Calculated properties

Task: estimate the LDA result for BaAg2GeSeTe3 [P1].
Answer: calculated max. energy gap near EF 0.323 eV and calculated E_gap (HOMO-LUMO) 0.255 eV

As measured, PbS0.5Se0.5 (alloy, Fm-3m) has a band gap of 0.33 eV (300 K).
Q: What does vdW-DF-cx give for Pb2SSe [P4/nmm]?
A: The calculated max. energy gap near EF is 0.331 eV and the calculated E_gap (HOMO-LUMO) is 0.331 eV.

Task: estimate the r2SCAN result for CdZn3O4 [I-42m].
Answer: formation energy -1.50 eV per atom

Task: estimate the r2SCAN result for the (101) face of Fe2CoB2 [P4/mbm] (6.3 Å film) (remark: doubtful).
Answer: E_vac − EF 4.39 eV

Task: estimate the PBEsol result for the (010) face of Sc6PAs5 [C2/m] (17.1 Å film).
Answer: surface energy 1.48 J/m2

Q: What does mBEEF give for neutral Ca(Ir) in Ca2TiIr3 [P6_3/mmc] (36-atom cell, from the pure elements) (remark: doubtful: it includes the strain energy of another functional's geometry)?
A: The E_form is 2.82 eV.

Q: What does MACE-MPA-0 (machine-learned potential) give for neutral V(Ti) (site 2 of 3) in Ti5In6 [Immm] (33-atom cell, Ti-rich)?
A: The E_form is -0.58 eV.

Task: estimate the rev-vdW-DF2 result for the (0001) face of Mg2PdAl [P6_3/mmc] (12.9 Å film) (remark: doubtful: it includes the strain energy of another functional's geometry).
Answer: surface energy 0.92 J/m2

Task: estimate the EAM (force field) result for the (110) surface of Zr3Fe [P4/mmm] (4.5 Å film).
Answer: surface energy 1.82 J/m2

Q: What does rVV10 give for Ti2MnTe6 [P-3m1]?
A: The a-axis length is 3.840 Å and the lattice constant c is 19.39 Å.

Measurements on undoped CoPS (pyrite-type derivative, tetragonal) find a band gap of 0.4 eV (298 K).
Task: estimate the HSE06 result for Ni(Co) in CoPS [Pca2_1] (1 in 8).
Answer: calculated max. energy gap near EF 1.456 eV and calculated E_gap (HOMO-LUMO) 0.000 eV

Task: estimate the optB88-vdW result for Na(Hf) in HfTe3 [P2_1/m] (1 in 8) (remark: doubtful: it includes the strain energy of another functional's geometry).
Answer: energy of substitution 2.28 eV

Task: estimate the MS-PBEl result for neutral V(C) (next to 3 Nb and 3 Ta) in Ta5Nb3C4 [Cm] (36-atom cell, from the pure elements) (remark: doubtful: it includes the strain energy of another functional's geometry).
Answer: E_form 2.97 eV

Q: What does optB86b-vdW give for the (100) surface of Mg3Hf2TiN6 [C2/m] (19.8 Å film)?
A: The EA is 3.20 eV.

Task: estimate the SOGGA result for Ta4W5 [P-3m1] (remark: doubtful: it includes the strain energy of another functional's geometry).
Answer: formation energy -0.10 eV per atom

Task: estimate the PBEsol result for Nb3Ru4Ga [R-3m].
Answer: formation energy -0.33 eV per atom

Q: What does PET-MAD-S 1.6+D3(BJ) (machine-learned potential) give for In2Ga2S3Se [Cm]?
A: The V/N is 24.6 Å3/atom.

Task: estimate the HSE06 result for the (010) face of RuCo4Ni [Amm2] (3.8 Å film).
Answer: average DOS within approximately ±0.2 eV of the Fermi level 0.181 states/eV per atom, spin polarisation of the electronic states near the Fermi level 15.44 % and maximum local spin moment 2.285 μ_B

Task: estimate the MACE-MPA-0 (machine-learned potential) result for Hf(Mo) (site 1 of 2) in MoN [P6_3/mmc] (1 in 36).
Answer: energy of substitution -1.95 eV

Task: estimate the HSE06 result for a (100) film of ZrPd2Al5 (about 10 Å thick (on the ordered crystal's own axes), with Cd for the outermost Al).
Answer: average DOS within approximately ±0.2 eV of the Fermi level 0.391 states/eV per atom

Q: What does HSE06 give for B(C) in Hf4AuZnC2 [P-6m2] (1 in 8)?
A: The average DOS within approximately ±0.4 eV of the Fermi level is 0.455 states/eV per atom.

Task: estimate the PBEsol result for a (11-20) surface slab of SrAu2AgAl2 (about 9 Å thick, with Cd for the outermost Ag).
Answer: average distance from each atom to its closest neighbor 2.711 Å, thickness excluding van der Waals radii 7.217 Å and nearest-neighbor distance between a substituted site and the rest of the film 2.880 Å

In experiments on bulk ZnSnO3 (R-3), the band gap is 3.7 eV (powder, optical absorption).
Task: estimate the vdW-DF-C09 result for the (10-11) face of ilmenite ZnSnO3 (13.1 Å film).
Answer: calculated lowest direct band-gap energy E_dir 1.359 eV

Q: What does r2SCAN give for the (001) surface of Sc2O [I41/amd] (12.0 Å film)?
A: The average DOS within approximately ±0.2 eV of the Fermi level is 0.714 states/eV per atom.